DFT results

Crystal, Space group, System, Functional, Remark, Result, experiment
orthorhombic ordered Cd0.5Zn0.5Se0.5Te0.5, No. 25, (100)-plane biaxial strain: -2.4%, BLYP+D3, -, cell volume per atom 28 Å³ per atom, -
tetragonal TbGdP2O8, No. 119, -, PBE+U, 4f levels left out, "calculated E_CBM − E_VBM over the mesh k-points only (may exceed the true E_g, taken as 0 if below 0.1 eV) 5.76 eV", -
trigonal TiZrHfPb3O9, No. 156, (0001)-plane biaxial strain: -1%, PET-MAD-S 1.6 (machine-learned potential), -, energy difference ΔE with respect to the unstrained lattice 2.503 meV atom⁻¹; average in-plane stress (tensile positive) -2.950 GPa, -
Mg2ZnO3, I4/mmm, -0.8% biaxial strain in the (001) plane, DFT-PBEsol, -, static ε_r 13, -
hexagonal silicon carbide, No. 187, -, HSE06@PBE, -, calculated min. direct gap 2.667 eV, "SiC (cubic, F-43m): smallest direct gap = 6.0 eV (300 K)"
tetragonal ZrNbBa2O6, No. 123, -, DFT (r2SCAN), -, D(E) averaged from about 0.2 eV below to about 0.2 eV above E_F 0.228 states/eV per atom, -
rhombohedral cesium magnesium chloride, No. 166, -, SevenNet-0 (machine-learned potential), without LO-TO splitting, top zone-centre optical mode 299 cm-1, -
rhombohedral Sn2Ag3Cu3, No. 160, -, DFT-PBEsol, -, D(E) averaged from about 0.2 eV below to about 0.2 eV above E_F 0.238 states/eV per atom, -
monoclinic AlCuSb4O12, No. 10, -, SevenNet-l3i5 (machine-learned potential), -, Hill-averaged shear modulus G_H 51.10 GPa; E_VRH 135.9 GPa, -
rhombohedral ordered Mg0.4Zn0.6O, No. 160, pressure: 2 GPa, rigid-ion Morse (force field), -, cell volume per atom 12 Å³ per atom, -
La2GeBr2, -, "2D form, +2.4% in-plane biaxial strain", PET-MAD-S 1.6 (machine-learned potential), -, energy difference ΔE with respect to the unstrained lattice 8.051 meV atom⁻¹; mean in-plane stress (σ_xx + σ_yy)/2 (negative in compression) 1.523 N/m, -
trigonal ordered Cd0.5Zn0.5Se, No. 156, uniaxial [0001] strain of +1%, DFT-PBEsol, -, calculated min. direct gap 0.581 eV, "unstrained Cd0.5Zn0.5Se (alloy, F-43m): band gap = 2.1 eV (experimental value quoted from Adachi's 2009 compilation)"
LuFe5Al7, Imm2, -, DFT-PBE, -, maximum spin magnetic moment on a single atom 2.200 μB, -
monoclinic Y2GeSnO7, No. 8, (010)-plane biaxial strain: -0.75%, optB88-vdW, doubtful: it includes the strain energy of another functional's geometry, energy difference ΔE with respect to the unstrained lattice 0.666 meV atom⁻¹, -
WC-type MoN, P-6m2, +2.4% biaxial strain in the (0001) plane, DFT (LDA), -, D(E) averaged from about 0.2 eV below to about 0.2 eV above E_F 0.543 states/eV per atom; Fermi velocity averaged over the Fermi surface 6.151 10⁵ m/s; energy difference ΔE with respect to the unstrained lattice 23.70 meV atom⁻¹; average in-plane stress (tensile positive) 16.03 GPa, -
TiTa, Pm-3m, -, PW91, -, D(E) averaged from about 0.2 eV below to about 0.2 eV above E_F 2.059 states/eV per atom; Fermi velocity averaged over the Fermi surface 3.659 10⁵ m/s, -
trigonal ScGa2B3P6, No. 156, -, PET-OMAD-S (machine-learned potential), -, minimum optical phonon frequency ω_min at the Γ point (imaginary modes negative) -55.24 cm-1, -
buetschliite (CaK2C2O6), -, -, DFT-PBEsol, -, cell volume per atom 14 Å³ per atom, volume = 13.76 Å³/atom (diffraction)
B2 FeCo, No. 221, uniaxial [110] strain of -3%, DFT-PBE, -, net spin moment 2.2 μB per atom, "unstrained FeCo (CsCl type (B2), Pm-3m): saturation moment per atom = 2.35 μB (atomically ordered)"
2H-tungsten ditelluride, -, -, optB88-vdW, -, cell volume per atom 27 Å³ per atom, -
β-bismuth monoiodide, -, "uniaxially strained by +3% along [100], zero transverse strain", PET-OMat-S+D3(BJ) (machine-learned potential), -, energy difference ΔE with respect to the unstrained lattice 2.118 meV atom⁻¹; σ_uniaxial (tensile > 0) 0.532 GPa, -
monoclinic PdHfSe4, No. 10, (100)-plane biaxial strain: -3%, rev-vdW-DF2, -, unit cell dimension a 6.125 Å; b-axis length 3.640 Å; c 5.983 Å; density 7.486 g/cm3; nearest-neighbor distance averaged over all atoms 2.583 Å; d_min(Pd–first shell) 2.545 Å, -
orthorhombic Hf2PbBaO6, No. 25, -, DFT-PBE, doubtful, directional harmonic mean hole mass ⟨1/m_h*⟩⁻¹ 1.638 m0, -
cubic InCo2Ge, No. 225, -, PET-OMat-S (machine-learned potential), -, cell volume per atom 14 Å³ per atom, -
cubic SnPdCuAg, No. 216, -, DFT-PBEsol, -, unit cell dimension a 6.336 Å; density 10.35 g/cm3; nearest-neighbor distance averaged over all atoms 2.744 Å, -
trigonal ordered W0.5Mo0.5S0.5Se1.5, No. 156, uniaxial [11-20] strain of -0.8%, PBE+D3(BJ), -, cell volume per atom 19 Å³ per atom, -
rock-salt HfC, Fm-3m, -, DFT (r2SCAN), -, cell volume per atom 13 Å³ per atom, -
Mg4CuGaO6, P2/m, -, DFT-PBEsol, -, d_min(Ga–first shell) 1.894 Å; distance from Ga to its farthest first-shell neighbor 1.894 Å, -
In5PAs4, I-4m2, +3% biaxial strain in the (001) plane, GFN1-xTB (tight binding), -, cell volume per atom 28 Å³ per atom, -
R-manganese dioxide, -, -, DFT-PBE, doubtful: it includes the strain energy of another functional's geometry, enthalpy of formation -1.8 eV atom⁻¹, "formation enthalpy = -520.1 kJ/mol (orthorhombic, 298 K)"
monoclinic MoSSe, No. 8, -, PET-OMAD-S+D3(BJ) (machine-learned potential), -, cell volume per atom 17 Å³ per atom, -
trigonal HfCr2CN2, No. 156, -, DFT-PBE, -, enthalpy of formation -0.6 eV atom⁻¹, -